Computed values

Hg15Cd16IrO16Se16 [#1]
functional: r2SCAN
crystallographic density D_x: 7.91 g/cm3
ΔE vs. competing phases: 148 meV atom⁻¹
cohesive energy: 2.44 eV atom⁻¹
DOS at the Fermi level: 0.05 per eV per atom

Ba3FeTa2O9 [#164], (0001) slab
functional: r2SCAN
ionisation energy: 2.17 eV

Ti4TaO8 [#12]
functional: r2SCAN+U+rVV10
maximum on-site magnetic moment: 1.17 μ_B
J_s: 0.07 T

Pd7InSi2 [#139], compare: mixture
functional: LDA against the same mixture relaxed again
LDA energy relative to the mixture of competing phases: 8 meV atom⁻¹

Bi11CrF36 [C2]
functional: PBEsol
remark: the magnetic order is undecided
net magnetization: 0.06 μ_B/atom

Y2Te4O11 [#15]
functional: r2SCAN
ε_STH − ε_VBM: 1.52 eV
self-trapping energy for holes: 0.50 eV
O-site self-trapped hole (STH) level above the valence band edge: 0.00 eV

BaSn3O4 [#164]
functional: r2SCAN
net magnetization: 0.00 μ_B/atom

Tl4PbTe3 [I4/mcm]
functional: r2SCAN+rVV10
formation energy per atom: -0.40 eV atom⁻¹

Pt7Ga [#225]
functional: r2SCAN
average volume per atom: 15.1 Å^3/atom

Nd3Ni6Ga2 [Im-3m], (310) surface, no spin
functional: r2SCAN
surface formation energy: 1.36 J/m2

Ba3Mo2O9 [#167]
functional: r2SCAN
net magnetization: 0.00 μ_B/atom

tin disulfide [#140]
functional: r2SCAN+rVV10
formation energy per atom: -0.23 eV atom⁻¹
lab value: SnS2 (P-3m1): formation enthalpy = -153.6 kJ/mol (298 K)

V2Ru [#139]
functional: r2SCAN
net magnetization: 0.00 μ_B/atom

NiZr4O3(PO4)(P2O7)3 [P1]
functional: r2SCAN
average volume per atom: 15.2 Å^3/atom

h-boron nitride, Mn(B)
functional: r2SCAN+rVV10, against HSE06's band edges
defect donor level below the conduction band edge: 3.33 eV
acceptor charge transition level referenced to the VBM: 3.53 eV
ionisation energy of the defect's deepest level with respect to the closer band edge: 2.19 eV
defect luminescence band maximum: 2.83 eV
classical energy barrier to non-radiative capture at the defect: 4.06 eV

ordered Ga0.5Al1.5O3 [#2]
functional: DD-r2SCANH with spin-orbit coupling
calculated electronic band gap: 7.65 eV
lab value: Ga0.5Al1.5O3 (alloy, R-3c): band gap = 7.88 eV (film, XPS energy-loss onset)

Bi2O2(SO3) [#1]
functional: r2SCAN+rVV10
average volume per atom: 14.1 Å^3/atom

wurtz-kesterite Ag2ZnSiS4, (10-2) slab
functional: r2SCAN
surface formation energy: 0.45 J/m2

Ba2ZnS3 [#62]
functional: derived from HSE06, and from the study of self-trapping (r2SCAN+rVV10, with the carrier's self-interaction removed), with any spin-orbit correction
calculated separation of the self-trapped hole level from the CBM (any SOC correction included in the gap): 2.44 eV

Bi3SbS6 [#11], neutral V(S), in the sulfur-rich limit
functional: r2SCAN+D4
formation enthalpy: 1.46 eV

Bi2Zr4O11 [#15], face: (0 0 1)
functional: a search for surface states (r2SCAN)
calculated surface bandgap E_g: 3.45 eV

Mn2Ga2S5 [#164]
functional: r2SCAN+rVV10
formation energy per atom: -0.94 eV atom⁻¹

La4Pb2C [I4/mmm]
functional: r2SCAN
calculated electronic band gap: 0.00 eV

Ba4Nb2WO12 [#160]
functional: HSE06
calculated E_g (direct): 4.18 eV
calculated energy gap including spin-orbit interaction: 4.14 eV

CuMgGaTe3 [#8]
functional: r2SCAN+rVV10
formation energy per atom: -0.52 eV atom⁻¹

calcium bismuth niobate [#36]
functional: r2SCAN
calculated E_g (direct): 3.22 eV
lab value: band gap = 3.46 eV (powder, UV-visible absorption edge)

Hf3SiN2 [#194]
functional: PBEsol
crystallographic density D_x: 12.19 g/cm3
ΔE vs. competing phases: 117 meV atom⁻¹
DOS at the Fermi level: 0.27 per eV per atom

Tm2GaTe [#63]
functional: r2SCAN
average volume per atom: 25.1 Å^3/atom

Cu3BS4 [#121]
functional: r2SCAN
average volume per atom: 15.7 Å^3/atom

zincblende copper(I) bromide, (110) slab
functional: HSE06, as a correction to r2SCAN+rVV10
HSE06-calculated ionization energy (IE): 6.21 eV
EA (HSE06, most stable surface): 3.99 eV

Mg2CdTeSe2 [Cmc21]
functional: DD-r2SCANH with spin-orbit coupling
calculated electronic band gap: 3.39 eV

CoGa6Ge2 [#189]
functional: r2SCAN
net magnetization: 0.00 μ_B/atom